monoclinic CdZnRb2OSe2 (Cm)
functional: PBEsol+U
remark: doubtful: it includes the strain energy of another functional's geometry
energy of mixing from Rb2Cd2OSe2 and Rb2Zn2OSe2 in the C2/m structure: 7.458 meV/atom

Ti3CoIr2Al6 (Cmmm)
functional: PET-OMat-S (machine-learned potential)
energy of formation: -0.60 eV/atom

monoclinic AgCuB2O4 (C2)
functional: r²SCAN+rVV10
mean electron mass: 0.85 m_e

tetragonal CdBeGeTe4 (I-4)
functional: PET-MAD-S 1.6 (machine-learned potential)
bulk modulus: 34 GPa

Pb7S2Se2Te3 (R-3m)
functional: PBEsol
bulk modulus: 51 GPa

monoclinic AlLuSi2O7 (C2)
functional: r²SCAN
remark: without LO-TO splitting
top optical phonon: 1023 cm-1

orthorhombic PdNi5Ti2 (C222)
functional: PET-OMat-S (machine-learned potential)
bulk modulus: 190 GPa

orthorhombic AlSc2YN4 (Pmmm)
functional: r²SCAN
remark: without LO-TO splitting
top optical phonon: 656 cm-1

rhombohedral TaO (R-3m), on the lattice of VO
functional: LDA+SOC
density of states within about 0.2 eV of the Fermi level: 0.320 states/eV per atom
mean Fermi velocity: 9.995 10⁵ m/s

rhombohedral LaSrNS (R3m)
functional: PET-MAD-S 1.6 (machine-learned potential)
elastic constant C44: 52.33 GPa
Poisson's ratio (Hill average): 0.241
longitudinal speed of sound in a polycrystal: 5.160 km/s
transverse speed of sound in a polycrystal: 3.013 km/s
elastic Debye temperature: 353.2 K

monoclinic PbCaTeBr2 (P2/m)
functional: r²SCAN+rVV10
energy of formation: -1.59 eV/atom

trigonal Al3In3Sb2As4 (P3m1)
functional: HSE06
calculated smallest direct gap: 0.831 eV

tetragonal Rh2TiTa3 (P4mm)
functional: PET-OMat-S (machine-learned potential)
remark: doubtful: the cell is unstable against strain in DFT
elastic constant C11: 193.5 GPa
elastic constant C12: 232.6 GPa
elastic constant C13: 162.9 GPa
elastic constant C33: 225.2 GPa
elastic constant C44: 78.76 GPa

tetragonal Fe2Mn4GeSi (P-4m2), at 8 GPa
functional: r²SCAN
remark: doubtful
lattice constant a: 3.981 Å
lattice constant c: 5.644 Å
density: 8.024 g/cm³
mean distance to the nearest neighbour: 2.432 Å
shortest distance from Fe to its first shell of neighbours: 2.426 Å
longest distance from Fe to its first shell of neighbours: 2.874 Å

monoclinic TaOI2 (C2/m)
functional: HSE06+D3
lattice constant a: 15.85 Å
lattice constant b: 3.862 Å
lattice constant c: 7.441 Å
density: 6.813 g/cm³
mean distance to the nearest neighbour: 2.374 Å
β of the conventional cell: 105.3 °
observed: a = 15.305, b = 3.863, c = 7.467 Å (single crystal, single-crystal X-ray diffraction, on the paper's own axes)

orthorhombic AgCd3Ba2Ge4 (C222)
functional: PET-MAD-S 1.6 (machine-learned potential)
volume: 24.4 Å³/atom

orthorhombic HgP2 (Pna21), +0.75% uniaxial strain along [001]
functional: PBEsol
lowest optical phonon at the zone centre (negative if imaginary): 41.75 cm⁻¹
mean electronic relative permittivity: 13.22
long-wavelength refractive index (mean over directions): 3.636

rhombohedral Mg6SeTe5 (R3), +3% biaxial strain in the (10-10) plane
functional: HSE06
calculated smallest direct gap: 2.788 eV
energy relative to the unstrained cell: 11.02 meV/atom
mean in-plane stress, positive in tension: 1.837 GPa

tetragonal AlZn2La3 (P4/mmm)
functional: SG4
density of states within about 0.2 eV of the Fermi level: 0.999 states/eV per atom

trigonal ZnBaSbH (P3m1)
functional: MACE-MPA-0+D3(BJ) (machine-learned potential)
remark: without LO-TO splitting
top optical phonon: 1112 cm-1

orthorhombic ZnNiY2Si2 (Pmm2)
functional: r²SCAN
density of states within about 0.2 eV of the Fermi level: 0.527 states/eV per atom
Drude plasma energy (mean over directions): 3.849 eV
resistivity times mean free path, ρλ (mean over directions): 15.94 10⁻¹⁶ Ω m²

tetragonal Al3In2P5 (I-4m2), at 3 GPa
functional: HSE06
remark: without LO-TO splitting
top optical phonon: 471 cm-1

BaTiO3 (R-3)
functional: PBEsol
volume: 14.0 Å³/atom
observed: BaTiO3 (R3m): volume 12.84 Å³/atom (diffraction)

ZrTa2Hf3 (P4/mmm)
functional: optB86b-vdW
density of states within about 0.2 eV of the Fermi level: 1.741 states/eV per atom